Calculated properties

Compound; Space group; System; Method; Remark; Result; expt.
tetragonal ordered GeZr₀.₅Ti₀.₅O₃; P4mm; -; MACE-MPA-0 (machine-learned potential); -; average volume per atom 13.6 A^3/atom; -
C; -; sheet, +0.8% biaxial strain in its plane; GGA-PBEsol; doubtful; electron work function 4.38 eV; -
orthorhombic ordered AlP₀.₈As₀.₂; Imm2; -; WC; -; hole effective mass (harmonic mean over directions) 0.436 m_e; -
zinc-blende aluminum arsenide; -; +0.5% equibiaxial strain in (001); GGA-PBE; doubtful: the result may have an error that comes from the set-up or the analysis; m_e* 0.34 m_e; unstrained AlAs (F-43m): electron mass = 0.71 m_e (low temperature)
Mo2CoNi; Pmmm; -; GGA-PBE; -; average volume per atom 13.0 A^3/atom; -
rhombohedral Fe₆Ge₃LiSi; R3m; [0001] axis strained by -3.6%, remaining dimensions unchanged; GGA-PBE; doubtful; strain energy 12.78 meV per atom; -
cubic CoHfNiRu; F4̄3m; -; PET-OMat-S (machine-learned potential); -; average volume per atom 14.2 A^3/atom; -
monoclinic Cs₃Cu₈Se₆; C2/m; -0.5% equibiaxial strain in (001); PET-OMat-S (machine-learned potential); -; average volume per atom 22.7 A^3/atom; unstrained Cs3Cu8Se6 (C2/m): volume = 22.98 Å³/atom (diffraction)
TlCuAl2O4; P-6m2; -; GGA-PBE; -; "DOS near E_F (about ±0.2 eV) 0.162 states/eV per atom; spin polarization near E_F -43.31 %; maximum site-projected spin moment 0.144 Bohr magnetons"; -
trigonal MgMnO₂; P3m1; -; GGA-PBEsol; not the ground state; compression modulus 124 GPa; -
orthorhombic lanthanum aluminate; Imma; external pressure of 3 GPa; r²SCAN; -; computed E_g (direct) 4.388 eV; LaAlO3 (R-3c) at ambient pressure: band gap = 5.6 eV (single crystal, optical measurement)
rhombohedral magnesium silicon nitride; R3m; -3% equibiaxial strain in (0001); rSCAN; -; m_e* 0.40 m_e; -
Zn3SSeTe; P3m1; -; Stillinger-Weber (force field); -; average volume per atom 23.9 A^3/atom; -
hexagonal Nb₂Ti₇; P6̄m2; -1.6% axial strain in the [0001] direction; GGA-PBE; -; "a-axis length 4.654 Å; unit-cell edge length c 8.266 Å; density 5.579 g/cc; average nearest-neighbor distance 2.707 Å; smallest first-neighbour distance of titanium 2.687 Å; distance from titanium to the furthest atom in its first coordination sphere 3.024 Å"; -
orthorhombic CoFePd; Imm2; -; EAM (force field); -; compression modulus 172 GPa; -
hawleyite (cadmium sulfide); -; -; PBE0@PBE; -; computed E_g 2.76 eV; band gap = 2.42 eV (sphalerite, 298 K)
Ta2WMo3; Amm2; +6.75% shear strain between [001] and [100]; PW91; -; DOS near E_F (about ±0.2 eV) 0.521 states/eV per atom; -
Zn3GeO4; R3m; -; rev-vdW-DF2; doubtful: the gap is so narrow that the bands may be inverted; hole effective mass (harmonic mean over directions) 5.115 m_e; -
tetragonal ordered SrZr₀.₅Ti₀.₅O₃; I4/m; -; GGA-PBE; -; formation energy per atom -3.20 eV/atom; -
orthorhombic Si₂TaTi; Cmmm; +1.6% equibiaxial strain in (010); DFT-LDA; -; "distance from silicon to the furthest atom in its first coordination sphere 2.930 Å; strain along the (010) plane normal -1.406 %"; -
cubic Ba₂HfO₆Ru; Fm3̄m; +1.5% axial strain in the [001] direction; GGA-PBEsol; -; "DOS near E_F (about ±0.2 eV) 0.279 states/eV per atom; spin polarization near E_F -92.31 %; maximum site-projected spin moment 1.360 Bohr magnetons; strain energy 2.751 meV per atom; σ_uniaxial (tensile > 0) 4.498 GPa"; -
HfTiNbN3; I4mm; +3% biaxial strain in the (110) plane, other dimensions held; GGA-PBEsol; -; "DOS near E_F (about ±0.2 eV) 0.357 states/eV per atom; avg. in-plane stress (+ = tension) 18.01 GPa"; -
TaNb5As3P3; Cm; +2.4% shear strain between [010] and [001]; r²SCAN; -; "DOS near E_F (about ±0.4 eV) 0.242 states/eV per atom; strain energy 5.366 meV per atom; shear stress τ 4.291 GPa"; -
HfTiV2O8; C222; -1.5% biaxial strain in the (010) plane; CHGNet 0.3.0 (machine-learned potential); -; "strain energy 4.040 meV per atom; avg. in-plane stress (+ = tension) -3.486 GPa"; -